Simulation summary

DFT-PBEsol run on YRh₃Ga [Pm3̄m] finished: Poisson's ratio (Hill average) = 0.390
PET-OMAD-S (machine-learned potential) run on Ca₂Ge [Fm3̄m] finished: Poisson's ratio (Hill average) = 0.265, longitudinal speed of sound in a polycrystal = 4.485 km/s, transverse speed of sound in a polycrystal = 2.538 km/s, elastic Debye temperature = 270.5 K
DFT-PBEsol run on rocksalt BaS [Fm3̄m], under 6 GPa pressure finished: Poisson's ratio (Hill average) = 0.316, longitudinal speed of sound in a polycrystal = 4.793 km/s, transverse speed of sound in a polycrystal = 2.484 km/s, elastic Debye temperature = 270.2 K
DFT-r2SCAN run on TiTaCu₂ [Pmmm] finished: Poisson's ratio (Hill average) = 0.349, longitudinal speed of sound in a polycrystal = 4.816 km/s, transverse speed of sound in a polycrystal = 2.322 km/s, elastic Debye temperature = 319.4 K
DFT-PBEsol run on Zr₃WN₄ [Pm3̄m] finished: Poisson's ratio (Hill average) = 0.279, longitudinal speed of sound in a polycrystal = 7.163 km/s, transverse speed of sound in a polycrystal = 3.967 km/s, elastic Debye temperature = 585.2 K
DFT-PBEsol run on half-Heusler ScNiSb [F4̄3m] finished: Poisson's ratio (Hill average) = 0.239, longitudinal speed of sound in a polycrystal = 5.571 km/s, transverse speed of sound in a polycrystal = 3.263 km/s, elastic Debye temperature = 408.5 K
DFT-PBEsol run on wurtzite ZnS [P63mc], -1% biaxial strain in the (11-20) plane finished: Poisson's ratio (Hill average) = 0.323, longitudinal speed of sound in a polycrystal = 5.484 km/s, transverse speed of sound in a polycrystal = 2.805 km/s, elastic Debye temperature = 350.9 K [experiment: unstrained ZnS (F-43m): transverse speed of sound = 2.78 km/s (from the shear modulus and density); unstrained ZnS (P63mc): Poisson's ratio = 0.31 (single crystal); unstrained ZnS (phase not stated): longitudinal speed of sound = 5.51 km/s; unstrained ZnS (zincblende, F-43m): Debye temperature = 339 K (calorimetric, low-temperature limit)]
DFT-PBEsol run on BN [F4̄3m], biaxial ε_∥ = +0.5%, (111) plane finished: Poisson's ratio (Hill average) = 0.117, longitudinal speed of sound in a polycrystal = 15.94 km/s, transverse speed of sound in a polycrystal = 10.50 km/s, elastic Debye temperature = 1892 K [experiment: unstrained BN (F-43m): Debye temperature = 1860 K (calorimetric, T→0 limit from published cryogenic heat capacities); unstrained BN (cubic, F-43m): Poisson's ratio = 0.15; unstrained BN (zinc blende, F-43m): longitudinal speed of sound = 16000 m/s (orientational average, inelastic X-ray scattering), transverse speed of sound = 10780 m/s (average calculated from measured elastic moduli)]
DFT-PBEsol run on rocksalt InN finished: Poisson's ratio (Hill average) = 0.256, longitudinal speed of sound in a polycrystal = 6.106 km/s, transverse speed of sound in a polycrystal = 3.498 km/s, elastic Debye temperature = 498.6 K, density of states within about 0.4 eV of the Fermi level = 0.029 states/eV per atom [experiment: InN (P63mc): Debye temperature = 660 K (298 K)]
PET-OMAD-S (machine-learned potential) run on zinc-blende InSb [F-43m] finished: Poisson's ratio (Hill average) = 0.292, longitudinal speed of sound in a polycrystal = 3.754 km/s, transverse speed of sound in a polycrystal = 2.035 km/s, elastic Debye temperature = 207.4 K [experiment: Poisson's ratio = 0.298 (isotropic average of measured elastic constants), longitudinal speed of sound = 3.66 km/s (298 K), transverse speed of sound = 1.91 km/s (293 K), Debye temperature = 202 K]
DFT-PBEsol run on cubic K₃Bi finished: Poisson's ratio (Hill average) = 0.277
DFT-PBEsol run on beta-PbF₂, under 5 GPa pressure finished: Poisson's ratio (Hill average) = 0.388, longitudinal speed of sound in a polycrystal = 3.957 km/s, transverse speed of sound in a polycrystal = 1.692 km/s, elastic Debye temperature = 225.4 K [experiment: PbF2 (cubic, Fm-3m) at ambient pressure: Debye temperature = 219 K; PbF2 (fluorite, Fm-3m) at ambient pressure: Poisson's ratio = 0.333 (300 K, Hill average of single-crystal elastic constants, ultrasonic pulse), longitudinal speed of sound = 3.407 km/s (single crystal, 298 K, Hill average of single-crystal constants, resonance), transverse speed of sound = 1.72 km/s (polycrystal)]